First-principles data

crystal & symmetry & system & functional & remark & result & measured \\
\hline
tetragonal Hf2Au & I4/mmm & +1.6% biaxial strain in the (001) plane & r2SCAN meta-GGA & - & resistivity times mean free path, ρλ (in the basal plane) 19.82 10⁻¹⁶ Ω m²; resistivity times mean free path, ρλ (along c) 33.28 10⁻¹⁶ Ω m²; energy relative to the unstrained cell 5.071 meV/atom; mean in-plane stress, positive in tension 2.407 GPa & - \\
B2 AlIr & Pm-3m & - & DFT-LDA & doubtful & density of states within about 0.2 eV of the Fermi level 0.245 states/eV per atom; mean Fermi velocity 3.644 10⁵ m/s & - \\
tetragonal WMoCuAl5 & P4/mmm & - & PET-OMat-S (machine-learned potential) & - & volume 14.8 Å³ per atom & - \\
tetragonal NbAs (niobium arsenide) & I41md & - & AM05 & - & computed band gap 0.00 eV & band gap 0 eV (metallic, no gap) \\
Pd & Fm-3m & +0.75% biaxial strain in the (001) plane & WC & - & density of states within about 0.2 eV of the Fermi level 2.156 states/eV per atom; mean Fermi velocity 2.937 10⁵ m/s; Drude plasma energy (mean over directions) 7.357 eV; Drude plasma energy (in the basal plane) 7.345 eV; Drude plasma energy (along c) 7.383 eV; resistivity times mean free path, ρλ (mean over directions) 4.072 10⁻¹⁶ Ω m² & unstrained Pd (Fm-3m): plasma energy 5.67 eV (from infrared Drude fit, optical), plasma energy 5.46 eV (Drude fit by eye to infrared optical constants) \\
tetragonal ordered Mg0.5Zn0.5Te & P-4m2 & +0.5% biaxial strain in the (001) plane & MS2 & - & mean electron mass 0.16 electron masses & - \\
trigonal HfSiC2 & P3m1 & -1.6% biaxial strain in the (0001) plane & revPBE & - & volume 13.3 Å³ per atom & - \\
trigonal CaMg2As2 & P-3m1 & - & GW (G0W0 from PBE) & - & computed band gap 2.08 eV & - \\
tetragonal Al3NSb2 & I-4m2 & - & DFT (PBE) & - & energy of formation -0.09 eV per atom & - \\
AlB2-type TiB2 & P6/mmm & +2.4% uniaxial strain along [1-100], other dimensions held & DFT (PBEsol) & - & resistivity at 300 K 7.0 μΩ cm & unstrained TiB2 (P6/mmm): resistivity 9 μΩ cm (298 K, probably sintered sample) \\
AlB2-type zirconium diboride & - & -2.4% biaxial strain in the (11-20) plane & DFT (PBE) & - & volume 9.8 Å³ per atom & unstrained ZrB2 (P6/mmm): volume 10.18 Å³/atom (diffraction) \\
indium monotelluride-II & - & at 6 GPa & WC+SOC & - & density of states within about 0.2 eV of the Fermi level 0.413 states/eV per atom; mean Fermi velocity 11.05 10⁵ m/s & - \\
zinc-blende CdS & F-43m & +1% biaxial strain in the (111) plane & revPBE+D3(BJ) & - & volume 24.9 Å³ per atom & unstrained CdS (F-43m): volume 24.81 Å³/atom (diffraction) \\
tetragonal ordered In0.5Sc0.5N & P-4m2 & - & PET-OMAD-S (machine-learned potential) & - & volume 14.8 Å³ per atom & - \\
wurtzite ZnO & P63mc & at 8 GPa & HSE06@PBE & - & computed smallest direct gap 2.704 eV & ZnO (P63mc) at ambient pressure: band gap 3.4 eV (0 K) \\
trigonal Ca3Cd2Hg & P-3m1 & - & DFT (PBEsol) & - & bulk modulus 38 GPa & - \\
tetragonal diplatinum silicide & - & +0.75% uniaxial strain along [100] & DFT (PBEsol) & - & density of states within about 0.2 eV of the Fermi level 0.253 states/eV per atom; mean Fermi velocity 10.33 10⁵ m/s; Drude plasma energy (mean over directions) 7.238 eV; resistivity times mean free path, ρλ (mean over directions) 10.73 10⁻¹⁶ Ω m²; energy relative to the unstrained cell 0.488 meV/atom; uniaxial stress, positive in tension 1.318 GPa & - \\
rutile MgF2 & P42/mnm & - & DFT (PBE) & - & hole mass (harmonic mean over directions) 3.036 m_e & - \\
orthorhombic CaSn & Cmcm & on the lattice of BaSn & DFT (PBEsol) & - & density of states within about 0.2 eV of the Fermi level 0.512 states/eV per atom; mean Fermi velocity 4.208 10⁵ m/s; Drude plasma energy (mean over directions) 2.704 eV; resistivity times mean free path, ρλ (mean over directions) 34.28 10⁻¹⁶ Ω m² & - \\
tetragonal ordered Mg0.5Hg0.5S & P-4m2 & -2% biaxial strain in the (001) plane & DFT (PBE) & - & hole mass (harmonic mean over directions) 0.361 m_e; energy relative to the unstrained cell 3.148 meV/atom; mean in-plane stress, positive in tension -1.012 GPa & - \\
tetragonal Li2CaGeO4 (lithium calcium germanate) & I-42m & +4.5% biaxial strain in the (001) plane & DFT (PBE) & - & energy relative to the unstrained cell 18.65 meV/atom; mean in-plane stress, positive in tension 5.634 GPa & - \\
rhombohedral CsO3Cl & R3m & - & HSE06 hybrid DFT & - & computed smallest direct gap 7.002 eV & - \\
hcp Ag & P63/mmc & - & r2SCAN meta-GGA & - & resistivity at 300 K 2.0 μΩ cm & Ag (cubic, Fm-3m): resistivity 1.59 μΩ cm (293 K) \\
CuAu-ordered GaP0.5As0.5 & P-4m2 & -1% biaxial strain in the (001) plane & DFT-LDA & - & energy relative to the unstrained cell 1.798 meV/atom; mean in-plane stress, positive in tension -1.383 GPa & - \\
rock-salt MgS & Fm-3m & +3% uniaxial strain along [001] & revPBE+D3(BJ) & - & computed band gap 2.85 eV & - \\
tetragonal Ti2TaRu3 & P4/mmm & - & DFT (PBEsol) & - & lowest optical phonon at the zone centre (negative if imaginary) 94.85 cm⁻¹; resistivity from phonons at 300 K (in the basal plane) 27.10 μΩ cm; resistivity from phonons at 300 K (along c) 35.24 μΩ cm; electron-phonon coupling constant λ 0.558; electrons' mean free path at 300 K 8.890 nm & - \\
tetragonal ordered Hf0.75Ti0.25N & P4/mmm & - & DFT (PBEsol) & - & elastic constant C33 617.7 GPa; elastic constant C44 131.4 GPa; Poisson's ratio (Hill average) 0.247; longitudinal speed of sound in a polycrystal 6.530 km/s; transverse speed of sound in a polycrystal 3.785 km/s; elastic Debye temperature 563.2 K & - \\
hexagonal LiPd & P-6m2 & - & r2SCAN meta-GGA & - & volume 13.7 Å³ per atom & volume 13.76 Å³/atom (diffraction) \\
Ca3Ga3SnGe2H3 & R3 & - & DFT (PBEsol) & - & bulk modulus 53 GPa & - \\
cubic LiF (lithium fluoride) & Fm-3m & - & DFT (PBE) & without LO-TO splitting & top optical phonon 271 cm⁻¹ & highest zone-centre phonon 305.2 cm⁻¹ \\
tetragonal InPS4 & I-4 & - & DFT (PBEsol) & - & mean electron mass 0.35 electron masses & - \\
delafossite CuRhO2 & - & +1.6% biaxial strain in the (0001) plane & DFT (PBEsol) & - & volume 11.9 Å³ per atom & unstrained CuRhO2 (R-3m): volume 11.71 Å³/atom (diffraction) \\